DFT results

In experiments on SrBi2Nb2O9 (Cmc21), the band gap is 3.43 eV (orthorhombic). At the HISS level, SrBi2Nb2O9 (Cmc21) (on the r2SCAN structure) shows a theoretical least direct gap of 4.18 eV.
According to PBE0, BaSrTi2O6 (Fm-3m, cubic) has an energy of formation of -3.27 eV per atom.
According to HSE06, Ti3O5(OH)2 (C2/m) has an energy of formation of -2.60 eV per atom.
At the r2SCANh level, orthorhombic KCN (Pmmn, orthorhombic) shows a theoretical least direct gap of 6.86 eV.
As measured, ThN (Fm-3m) has a volume of 17.01 Å³/atom (diffraction). According to GGA-PBE, rocksalt ThN (Fm-3m, cubic) has a volume of 17.3 Å³ per atom.
Measurements on Co2SiO4 (Pnma) find a volume of 10.56 Å³/atom (300 K, diffraction). At the BLYP level, alpha-Co2SiO4 shows a volume of 11.1 Å³ per atom.
Measurements on Pb (Fm-3m) find a bulk modulus of 41 GPa. At the GGA-PBEsol level, Pb (Fm-3m) shows a bulk modulus of 48 GPa.
According to B3LYP, NaCrSi2O6 (C2/c, monoclinic) has a theoretical band gap of 4.87 eV.